First-principles data

Formula, Symmetry, Theory, V/N [Å³/atom], experimental value
LiYSe2, "R3m, rhombohedral", r²SCAN+rVV10, 24, -
NaBaP, "P-62m, hexagonal", optB86b-vdW, 28, volume = 28.37 Å³/atom (diffraction)
K3Pd3H7, "Pmmm, orthorhombic", r²SCAN+rVV10, 13, -
KCu2TaS4, "Ama2, orthorhombic", r²SCAN+rVV10, 23, -
Y4SnCN2, "P3m1, trigonal", GGA-PBE, 19, -
YP12I3, "Cmc21, orthorhombic", r²SCAN+rVV10, 25, -
CsZnPO4, "Pnma, orthorhombic", r²SCAN, 17, volume = 16.92 Å³/atom (diffraction)
CsPbSn4, "P6/mmm, hexagonal", r²SCAN+rVV10, 34, -
TlAsSe2, "Cm, monoclinic", r²SCAN, 27, "TlAsSe2 (P21/c): volume = 27.29 Å³/atom (293 K, diffraction)"
Ra2ZnN2, "I4/mmm, tetragonal", r²SCAN+rVV10, 24, -
NbNiB2, "Pnma, orthorhombic", r²SCAN, 10, -
BaSr3N2Cl2, R3m, r²SCAN+rVV10, 24, -
Na2SbAsSe4, P1, r²SCAN+rVV10, 27, -
Ca2Te3O8, C2/c, HSE, 19, -
GdBiS3, "R3c, rhombohedral", r²SCAN+rVV10, 27, -
NO3Cl, P21, vdW-DF3-opt2, 16, -
PbReO4I, "P3m1, trigonal", r²SCAN+rVV10, 19, -
BiGaWO6, P312, r²SCAN, 13, -
AgSbO3, "R-3c, rhombohedral", r²SCAN, 12, "AgSbO3 (Fd-3m): volume = 13.44 Å³/atom (298 K, diffraction)"
TeSeO4, "P21, monoclinic", HSE06+D3, 14, TeSeO4 (P1): volume = 15.14 Å³/atom (diffraction)
NaLi3Bi2, P63/mmc, r²SCAN, 23, -
LuHgSI, "Pmmn, orthorhombic", r²SCAN+D4, 34, -
shandite-type Pd3Pb2Se2, -, r²SCAN+rVV10, 21, -
LiScTeSe, P3m1, r²SCAN+rVV10, 25, -